When CdO (Fm-3m) (at 3 GPa) is calculated with PET-OMat-S (machine-learned potential), the cell volume per atom is 13 Å3/atom. In experiments on CdO (Fm-3m) at ambient pressure, the volume is 12.94 Å³/atom (diffraction). We ran rSCAN on HfTiN₂ (P-6m2, hexagonal) (remark: doubtful) and found that its ⟨vF⟩ is 3.999 10⁵ m/s. We ran GGA-PBEsol on Hg₃Zn₅O₈ (Pm, monoclinic) (remark: doubtful: it includes the strain energy of another functional's geometry) and found that its heat of formation is -1.0 eV per atom. We ran GGA-PBE on ε-silver vanadium oxide (uniaxial strain ε = -1.5% along [001]) and found that its longest center-to-vertex distance in the Ag coordination polyhedron is 2.419 Å and its average Poisson strain is 0.442 %. We ran rVV10 on Ga₃AlN₄ (R-3m, rhombohedral) (biaxially strained by -0.75% in the (0001) plane) and found that its average electron effective mass is 0.26 m₀. We ran LDA on Al₃GaSb₂As₂ (Cmm2, orthorhombic) (biaxially strained by +1.2% in the (001) plane) and found that its average electron effective mass is 0.12 m₀. We ran r²SCAN on zinc silicon diarsenide (P4/mmm, tetragonal) (remark: doubtful) and found that its ⟨vF⟩ is 10.29 10⁵ m/s. When Fe2P (Fm-3m) is calculated with r²SCAN, the net spin moment is 0.9 μB per atom. Measurements on Fe2P (hexagonal, P-62m) find a saturation moment per atom of 0.98 μB. We ran GGA-PBEsol on VNbO₄ (Cmmm, orthorhombic) and found that its density is 5.323 g/cm³, its mean nearest-neighbor separation is 1.979 Å, its a is 6.571 Å, its lattice parameter b is 6.661 Å, its cell length c is 2.963 Å and its mean V-site bond distance (CN = 6) is 1.977 Å. We ran GGA-PBEsol on LiSbS₂ (C2/c, monoclinic) (biaxially strained by -0.5% in the (100) plane) and found that its longest center-to-vertex distance in the Li coordination polyhedron is 2.719 Å and its strain along the (100) plane normal is 0.276 %. When Li₃Cr₂Zn₃ (P4mm, tetragonal) (biaxially strained by +0.5% in the (001) plane) is calculated with LDA, the near-Fermi-level density of states (DOS, window half-width ≈ 0.2 eV) is 0.537 states/eV per atom, the spin polarisation of the electronic states near the Fermi level is -17.90 % and the largest on-site spin moment is 3.785 μ_B. When GeC (P3m1) (-4.5% biaxial strain in the (0001) plane, other dimensions held) is calculated with MACE-MPA-0 (machine-learned potential), the minimum optical phonon frequency ω_min at the Γ point (imaginary modes negative) is 89.32 1/cm. When Li7Mn4RhO12 (C2) is calculated with HSE, the theoretical band-gap energy is 2.1 eV. We ran GGA-PBE on TiGeSi₂N₄O₂ (P1, triclinic) (ε = +2% along [010], all other strain components zero) (remark: doubtful) and found that its average electron effective mass is 1.52 m₀. We ran revTPSS on gamma titanium monoaluminide (ε = +2% along [100], all other strain components zero) and found that its near-Fermi-level density of states (DOS, window half-width ≈ 0.2 eV) is 0.873 states/eV per atom, its ⟨vF⟩ is 3.779 10⁵ m/s, its ΔE vs. the undeformed cell is 3.385 meV atom⁻¹ and its axial stress under uniaxial loading (tensile positive) is 4.179 GPa. We ran GGA-PBEsol on GeSi5N8 (Pm) (+2.4% biaxial strain in the (010) plane, other dimensions held) and found that its average electron effective mass is 0.44 m₀.